LDA predicts that L12 Co<sub>3</sub>Pt (under 5 GPa) has a net magnetization of 1.31 μ_B/atom. PBEsol gives Co<sub>2</sub>NiPd (P2<sub>1</sub>/m) (+2% equibiaxial strain in (100)) a net magnetization of 1.09 μ_B/atom. PBEsol predicts that a two-dimensional structure of MoS<sub>4</sub>V (at the lattice parameters of HfVS<sub>4</sub>) has a net magnetization of 0.08 μ_B/atom. PBEsol predicts that double perovskite Ba2MnWO6 (Fm-3m) has a net magnetization of 0.50 μ_B/atom. PBE predicts that In<sub>2</sub>NiS<sub>4</sub> (Fd-3m) has a net magnetization of 0.27 μ_B/atom. PBEsol gives CGeSnTi (Pmm2) (at the lattice parameters of GePbCSn) a net magnetization of 0.11 μ_B/atom. PBEsol predicts that hexagonal FeGe has a net magnetization of 0.64 μ_B/atom. When FeGe (P213) is measured, the net moment is 0.5 μB/atom (on a bulk sample). PBE gives CoFe<sub>5</sub>NiPt (P4/mmm) (+0.8% [010] uniaxial strain) a net magnetization of 1.93 μ_B/atom.